Calculated properties

## CuAuLu2 (space group Pmc21, no. 26)
PET-MAD-S 1.6 (machine-learned potential) results
shear modulus (Hill average): 31.73 GPa
Young's modulus (Hill average): 84.79 GPa
Poisson's ratio (Hill average): 0.336
longitudinal speed of sound in a polycrystal: 3.253 km/s
transverse speed of sound in a polycrystal: 1.617 km/s
elastic Debye temperature: 196.2 K

## NbSn (space group I4/mmm)
DFT-PBEsol results
density of states within about 0.2 eV of the Fermi level: 0.747 states/eV per atom
mean Fermi velocity: 3.666 10⁵ m/s

## yttrium oxyiodide (space group R-3m, no. 166), (0001) biaxial strain, ε = -1.2%
r2SCAN+D3(BJ) results
hole mass (harmonic mean over directions): 0.661 m_e
energy relative to the unstrained cell: 3.420 meV/atom
mean in-plane stress, positive in tension: -1.881 GPa

## WNb3 (space group Immm, no. 71)
TPSS results
density of states within about 0.2 eV of the Fermi level: 1.051 states/eV per atom
mean Fermi velocity: 4.682 10⁵ m/s

## copper(I) hexafluoroantimonate (space group Fm-3m, no. 225)
DFT-HSE06 results
net moment: 0.00 μB/atom

## CdAg2GeS2Se2 (space group Fmm2, no. 42)
MACE-MPA-0+D3(BJ) (machine-learned potential) results
lowest optical phonon at the zone centre (negative if imaginary): 25.15 cm⁻¹

## Tl5MgAu6Ba2 (space group Pm, no. 6)
DFT-HSE06 results
density of states within about 0.4 eV of the Fermi level: 0.366 states/eV per atom

## AlKSe2 (space group I-42d, no. 122), under 8 GPa
GW (G₀W₀@r2SCAN) results
calculated band gap: 4.50 eV

## Ca2Pd2GaSn3 (space group Cm), at 0.5 GPa
MACE-MPA-0 (machine-learned potential) results
volume: 22.2 Å³/atom

## Bi2TeO6 (space group Cmce, no. 64), (100) biaxial strain, ε = -1%
DFT-r2SCAN results
volume: 13.2 Å³/atom

## GaAu3Ca2 (space group R-3m, no. 166), lattice parameters set to Ca2Pd3Ga values
SevenNet-l3i5 (machine-learned potential) results
elastic constant C44: 23.63 GPa
Poisson's ratio (Hill average): 0.379
longitudinal speed of sound in a polycrystal: 3.700 km/s
transverse speed of sound in a polycrystal: 1.634 km/s
elastic Debye temperature: 204.3 K

## TaCo (space group Pm-3m)
DFT-PBEsol results
remark: not the ground state
elastic Debye temperature: 179.1 K

## PdCu3Ca2Ge2P2 (space group C2, no. 5)
vdW-DF-C09 results
calculated band gap: 0.00 eV

## Sn4SiCGe4 (space group P1, no. 1), under 2 GPa
DFT-r2SCAN results
volume: 23.3 Å³/atom

## aluminum antimonide (space group R-3m, no. 166), under 2 GPa
DFT-PBEsol results
density of states within about 0.2 eV of the Fermi level: 0.514 states/eV per atom
mean Fermi velocity: 13.74 10⁵ m/s

## LaAlSe2 (space group Cm), at 3 GPa
MS2 results
remark: doubtful
calculated band gap: 0.50 eV

## Al2NiRu2 (space group I4mm, no. 107), uniaxial strain ∥ [001]: +1.2%
DFT-r2SCAN results
density of states within about 0.2 eV of the Fermi level: 0.982 states/eV per atom
energy relative to the unstrained cell: 1.004 meV/atom
uniaxial stress, positive in tension: 2.103 GPa

## HfPb4Ba2O8 (space group I4/mmm, no. 139), under 3 GPa
SevenNet-l3i5 (machine-learned potential) results
volume: 18.9 Å³/atom

## AlMg5Ag4 (space group P4/mmm, no. 123)
DFT-r2SCAN results
density: 5.300 g/cm³
mean distance to the nearest neighbour: 2.856 Å
lattice constant a: 3.244 Å
lattice constant c: 17.27 Å
mean distance from the Mg site to its 12 nearest neighbours: 2.996 Å

## HfZrVN2 (space group Cm)
DFT-r2SCAN results
volume: 12.7 Å³/atom

## Nb3Pt5 (space group P4/mmm)
PET-OMat-S (machine-learned potential) results
remark: without LO-TO splitting
top optical phonon: 217 cm-1

## MnPtPdTe6 (space group P312, no. 149)
DFT-PBEsol results
energy of formation: -0.31 eV/atom

## Al3InAs2P2 (space group P3m1, no. 156), uniaxially strained by -1.5% along [11-20], zero transverse strain
DFT-HSE06 results
calculated smallest direct gap: 2.441 eV
hole mass (harmonic mean over directions): 0.345 m_e
energy relative to the unstrained cell: 2.271 meV/atom
uniaxial stress, positive in tension: -2.143 GPa

## NiZrAs (space group Cmcm, no. 63)
rev-vdW-DF2 results
density of states within about 0.2 eV of the Fermi level: 0.847 states/eV per atom

## Sn2Hg3Se5 (space group I4/mmm, no. 139)
DFT (LDA) results
density of states within about 0.2 eV of the Fermi level: 0.266 states/eV per atom

## Sc2Fe6N (space group P4/mmm, no. 123), lattice parameters set to Fe6Ga2N values
PBEsol+DMFT results
largest lasting moment of a d shell in the paramagnet: 1.318 μB
largest instantaneous moment of a d shell: 2.083 μB
mass enhancement of the quasiparticles: 2.386

## Mo7V (space group P4/mmm, no. 123)
PET-OMat-S (machine-learned potential) results
volume: 15.5 Å³/atom

## Cs2Se5 (space group C2/m, no. 12)
DFT-PBEsol results
energy of formation: -0.63 eV/atom

## TaZr2Ru4Ge2Si2 (space group Immm)
DFT-PBEsol results
energy of formation: -0.63 eV/atom

## CoMnGe (space group P63/mmc, no. 194)
DFT-r2SCAN results
remark: doubtful
volume: 12.7 Å³/atom

## Bi3SbSeTe5 (space group Pm, no. 6)
HSE06+D3 results
shortest distance from Sb to its first shell of neighbours: 2.936 Å
longest distance from Sb to its first shell of neighbours: 3.169 Å

## Nb3Au (space group Pm-3n)
SevenNet-l3i5 (machine-learned potential) results
volume: 18.2 Å³/atom
experiment: volume 17.56 Å³/atom (diffraction)